DFT results

cristobalite-like BPO4 | r2SCAN | V/N: 10.5 Å³/atom; vs lab value: volume 10.38 Å³/atom (diffraction)
α-PtO2 (space group #186), V_{O}, Wyckoff 2a, (x, y, z) = (0, 0, 0.11), μ_i fixed by the compound's decomposition products | r2SCAN+rVV10 with HSE06 band edges | formation energy (E_F = E_g/2): 1.79 eV